Computed values

HSE06 run on YScAuAg (P4mm) (remark: doubtful: it includes the strain energy of another functional's geometry) finished: ΔH_f = -0.60 eV per atom
r²SCAN run on K₂OsBr₆ (I4/m) finished: a-axis lattice constant = 7.160 Å, unit-cell edge length c = 10.85 Å
HSE06 run on YGe₃ (Cmcm), (100)-oriented surface, 6.0 Å film (remark: doubtful: it includes the strain energy of another functional's geometry) finished: surface energy per unit area = 1.26 J m-2
WC run on TaNiB (Cmcm), (001)-oriented surface, 9.1 Å film finished: work function = 4.51 eV
r²SCAN+D3(BJ)-ATM run on LiGaI4 (I-4), neutral Ga vacancy, 48-atom cell finished: total spin magnetic moment of the cell = 1 μ_B, max. atomic spin moment m_s = 0.334 μ_B
SOGGA run on NbAu₂ (Cmcm), (001)-oriented surface, 12.0 Å film finished: work function = 4.88 eV
PBEsol run on SrO₆Cl₂ (Fdd2), chlorine-site sulfur, 1 in 8 finished: total spin magnetic moment of the cell = 1 μ_B, max. atomic spin moment m_s = 0.219 μ_B
PBEsol run on ScSbO₄ (P2₁/c) finished: threshold energy for strong absorption (10 per micrometer) = 3.760 eV, reflectance at 589 nm = 15.05 %, RI at 589 nm = 2.268, extinction coefficient k at 589 nm = 0.000, RI at 193 nm = 2.102, extinction coefficient k at 193 nm = 0.894
r²SCAN run on Pt₂PdNi₉ (P4/mmm), neutral palladium monovacancy, 48-atom cell finished: mean outward displacement of first-shell atoms from the defect site = -0.065 Å, maximum host-atom displacement = 0.075 Å
HSE06 run on Zr3Ta2Ge3 (P63/mcm) finished: density of states within about 0.4 eV of the Fermi energy = 0.447 states/eV per atom
PBEsol run on CoNi3Cu4 (P-4m2), Pt substituting for Co, 1 in 4 finished: density of states within about 0.4 eV of the Fermi energy = 1.068 states/eV per atom, degree of spin polarisation around E_F = -47.59 %, total spin magnetic moment of the cell = 9.162 μ_B, max. atomic spin moment m_s = 1.677 μ_B
GW (G0W0 from HSE06) run on 2H-WSe₂ (P6₃/mmc) finished: calculated widest DOS gap near the Fermi level E_F = 1.561 eV, calculated electronic gap between occupied and empty levels = 1.561 eV; vs measured: band gap = 1.2 eV (2H, bulk, indirect)
PBEsol run on PbReF₆ (R3̄) (remark: doubtful: it relaxed to a cell whose proportions differ from the given one's by over 8%) finished: max. atomic spin moment m_s = 1.700 μ_B
HSE06 run on Y6RuRh5 (Cmmm), (010) surface, 14.3 Å film finished: calculated band gap = 0.00 eV
r²SCAN run on In₃Ga₃P₂Sb₄ (Cm), indium-site cadmium (site 1 of 3), 1 in 9 finished: a-axis lattice constant = 14.57 Å, cell length b = 4.297 Å, unit-cell edge length c = 12.26 Å, average nearest-neighbor distance at the 4-coordinate dopant site = 2.726 Å, ΔV_atom/V_atom = -0.597 %
TM run on Ta3NbIr5 (Imm2) (remark: doubtful: it includes the strain energy of another functional's geometry) finished: ΔH_f = -0.55 eV per atom
PBEsol+SOC run on Hf₃Zr₃GaSb₂ (P6̄2m) finished: calculated band gap = 0.00 eV
PBEsol run on Hf₂V₂C₃ (C2/m), (001)-oriented surface, 14.9 Å film finished: surface energy per unit area = 2.52 J m-2
HSE06+D3(BJ) run on TaMo₃Se₇Te (P3m1), tellurium-site bromine, 1 in 4 (remark: doubtful: the cells may differ in a second way, such as a distortion that only some of them made, so their differences needn't come from the stated change) finished: density of states within about 0.4 eV of the Fermi energy = 0.145 states/eV per atom
HSE06 run on ordered SrTe₀.₇₅Se₁.₂₅ (P1) (remark: doubtful: it includes the strain energy of another functional's geometry) finished: ΔE_mix vs. C2/c SrSe₂ and C2/c SrTe₂ = 17.81 meV/atom
HSEsol run on GaAl2PSb2 (Cm), (010) surface, 4.2 Å film finished: calculated direct band gap = 2.229 eV
r²SCAN run on CaSc₂Pt₃ (P4/mmm), (101)-oriented surface, 12.4 Å film finished: avg. NN distance r_NN = 2.743 Å, slab thickness d between the centres of the outermost atoms = 11.25 Å, minimum interatomic distance = 2.569 Å
PBEsol run on V₃Ru₅ (Pbam), (100)-oriented surface, 10.4 Å film finished: density of states within about 0.2 eV of the Fermi energy = 0.774 states/eV per atom
PBEsol run on VIr5 (Cmmm) finished: average volume per atom = 13.8 Å³/atom
MACE-MPA-0 (machine-learned potential) run on CoNi₃Al₃ (Imm2) finished: lowest zone-center optical phonon frequency (negative if imaginary) = 87.94 cm⁻¹
BLYP run on 2H-ScCuO₂, copper-site gallium, 1 in 8 finished: calculated widest DOS gap near the Fermi level E_F = 1.230 eV, calculated electronic gap between occupied and empty levels = 1.230 eV; vs measured: undoped ScCuO2 (phase not stated): band gap = 3.5 eV
PET-OMAD-S (machine-learned potential) run on Ta5Mo4Pt (P4/mmm), (110) surface, 9.1 Å film finished: surface energy per unit area = 2.74 J m-2
PBEsol run on Nb₂V₂C₃ (R3m), carbon-site nitrogen (site 1 of 3), 1 in 12 finished: substitution energy = -1.40 eV
PBEsol run on MgSc₂Ir, (110) film, about 9 Å thick (on the ordered crystal's own axes), with Co for the outermost Ir finished: density of states within about 0.2 eV of the Fermi energy = 0.838 states/eV per atom
r²SCAN-L run on VP₄ (C2/m), (001)-oriented surface, 9.8 Å film finished: density of states within about 0.2 eV of the Fermi energy = 0.393 states/eV per atom
HSE06 run on chalcopyrite CuInSe₂ (I4̄2d), copper-site silver, 1 in 10 finished: calculated widest DOS gap near the Fermi level E_F = 0.778 eV, calculated electronic gap between occupied and empty levels = 0.778 eV; vs measured: undoped CuInSe2 (chalcopyrite, I-42d): band gap = 1.04 eV (single crystal, 300 K, spectroscopic ellipsometry)
HSE06 run on TiPtNiZn (I4̄m2), (100)-oriented surface, 3.8 Å film (remark: doubtful) finished: work function = 4.53 eV